First-principles data

Compound & Symmetry & Case & Method & Mean atomic volume [A^3/atom] & measured \\
\hline
CoFe & #221 & - & WC & 11.1 & volume = 11.66 Å³/atom (diffraction) \\
TaNbCN & #156 & - & DFT (PBE) & 11.2 & - \\
Mo2Ru2CN3 & P3m1 & - & DFT (r2SCAN) & 10.4 & - \\
SnSi$_{5}$C$_{4}$Ge$_{2}$ & #156 & +1.2% uniaxial strain along [1-100] & DFT (PBE) & 14.7 & - \\
AlAs & - & at 6 GPa & GFN1-xTB (tight binding) & 20.2 & AlAs (F-43m) at ambient pressure: volume = 22.67 Å³/atom (diffraction) \\
HgZnSTe & #156 & - & MACE-MPA-0 (machine-learned potential) & 28.4 & - \\
Au3Ag4In5 & Cm & -2.25% biaxial strain in the (010) plane & DFT (r2SCAN) & 19.9 & - \\
RuSi & #216 & - & PET-OMat-S (machine-learned potential) & 18.8 & - \\